Computed values

r2SCAN run on Si3Ge (space group P-4m2, No. 115) finished: average volume per atom = 20.7 Å^3/atom
PBEsol run on Hg4Cr2As3I3 (space group Pm, No. 6), FM state finished: average volume per atom = 30.1 Å^3/atom
PBEsol run on delafossite CuScO2 (space group R-3m, No. 166) finished: average volume per atom = 12.5 Å^3/atom; vs observed: volume 12.75 Å³/atom (diffraction)
PBE+rVV10L run on 2H-TaS2, under 6 GPa pressure finished: average volume per atom = 17.9 Å^3/atom; vs observed: TaS2 (P63/mmc) at ambient pressure: volume 19.18 Å³/atom (diffraction)
PBE+D3(BJ) run on NbWSn2S8 (space group Cm, No. 8), uniaxial [100] strain of +3% finished: average volume per atom = 20.8 Å^3/atom
MACE-MPA-0 (machine-learned potential) run on SnGeBi4Te8 (space group C2/m, No. 12), (001)-plane biaxial strain: -0.75% finished: average volume per atom = 32.7 Å^3/atom
PBEsol run on Mn2GaAlGe2 (space group P4mm, No. 99), (110)-plane biaxial strain: -0.8% finished: average volume per atom = 14.4 Å^3/atom
MEAM (force field) run on MnFe (space group P4/mmm, No. 123) finished: average volume per atom = 12.1 Å^3/atom